Simulation summary

We ran r2SCAN meta-GGA on Cr2Cu5Ga3 in P21/m, #11 and found that its mean atomic volume is 13.0 Å³ per atom.
We ran HSEsol on Ag3VO4 in P21/c and found that its mean atomic volume is 14.8 Å³ per atom. In experiments on Ag3VO4 (C2/c), the volume is 14.55 Å³/atom (153 K, diffraction).
We ran r2SCANh on HgAs2S4 in C2, #5 and found that its mean atomic volume is 26.3 Å³ per atom.
We ran r2SCAN meta-GGA on Zn2HfGeO6 in P21/c and found that its mean atomic volume is 12.3 Å³ per atom.
When CuPtSe2 in P3m1, #156 is calculated with r2SCAN+rVV10, the mean atomic volume is 20.5 Å³ per atom.
We ran r2SCAN meta-GGA on HfGa in C2/c, #15 (no spin) and found that its mean atomic volume is 18.6 Å³ per atom. In experiments on HfGa (Pbcm), the volume is 18.35 Å³/atom (diffraction).
We ran r2SCAN+U on BeMn2F6 in C2/c, #15 and found that its mean atomic volume is 11.9 Å³ per atom.
We ran vdW-DF3-opt2 on LiSr2BiTe in P4/nmm, #129 and found that its mean atomic volume is 32.0 Å³ per atom.
When Gd2VO5 in Cm, #8 is calculated with r2SCAN+U, the mean atomic volume is 12.2 Å³ per atom.
We ran r2SCAN meta-GGA on LiTi2Co2Rh4Sn3 in P-3m1 and found that its mean atomic volume is 14.8 Å³ per atom.
We ran r2SCAN meta-GGA on ZnGa2S4 in Imma, #74 and found that its mean atomic volume is 18.6 Å³ per atom.
We ran r2SCAN meta-GGA on La2Mo2N5 in P4/mmm and found that its mean atomic volume is 13.6 Å³ per atom.
We ran r2SCAN+rVV10 on Rb5S3F in P4/ncc and found that its mean atomic volume is 29.8 Å³ per atom.
When Mn2HgSn in C2/m, #12 is calculated with r2SCAN+rVV10, the mean atomic volume is 18.6 Å³ per atom.
When Ga2AlSbTe6 in P21/c, #14 is calculated with r2SCAN+rVV10, the mean atomic volume is 32.8 Å³ per atom.
We ran r2SCAN meta-GGA on Ca2RuIn in P4/mmm, #123 and found that its mean atomic volume is 23.5 Å³ per atom.
When LiMnP in P4/nmm, #129 is calculated with r2SCAN meta-GGA, the mean atomic volume is 16.4 Å³ per atom.
When ZrGe2N4 in R-3, #148 is calculated with r2SCAN meta-GGA, the mean atomic volume is 13.5 Å³ per atom.
We ran r2SCAN meta-GGA on BaMg2Te3 in Immm, #71 and found that its mean atomic volume is 33.3 Å³ per atom.
When Cd2BeO3 in Pca21, #29 is calculated with r2SCAN meta-GGA, the mean atomic volume is 11.2 Å³ per atom.
When YAu3O6 in C2/c, #15 is calculated with r2SCAN meta-GGA, the mean atomic volume is 13.5 Å³ per atom.
We ran r2SCAN+rVV10 on KCoAs in P4/nmm and found that its mean atomic volume is 25.2 Å³ per atom.
We ran r2SCAN meta-GGA on SrZnS2 in P63mc and found that its mean atomic volume is 24.3 Å³ per atom.
When CuIrO4 in P21/c is calculated with r2SCAN meta-GGA, the mean atomic volume is 10.2 Å³ per atom.
When Mg5VO6 in R-3m is calculated with r2SCAN meta-GGA, the mean atomic volume is 9.4 Å³ per atom.
We ran r2SCAN meta-GGA on Sr3Y2P4 in Pmc21, #26 and found that its mean atomic volume is 27.1 Å³ per atom.
We ran r2SCAN+U on CaNiScO4 in P21/c, #14 and found that its mean atomic volume is 10.9 Å³ per atom.
We ran r2SCAN+rVV10 on YAu2InSe5 in P63/mmc, #194 and found that its mean atomic volume is 25.5 Å³ per atom.
We ran r2SCAN meta-GGA on BaY2Te4 in P2/m, #10 (no spin) and found that its mean atomic volume is 39.6 Å³ per atom. In the lab, BaY2Te4 (Pnma) shows a volume of 34.95 Å³/atom (diffraction).
We ran r2SCAN+rVV10 on V6Si4O13F2 in P-1, #2 and found that its mean atomic volume is 11.3 Å³ per atom.
We ran r2SCAN meta-GGA on MgNi2Pd9Te2 in Pm and found that its mean atomic volume is 15.9 Å³ per atom.
We ran r2SCAN+rVV10 on AgInZrTe4 in P4/nmm, #129 and found that its mean atomic volume is 29.4 Å³ per atom.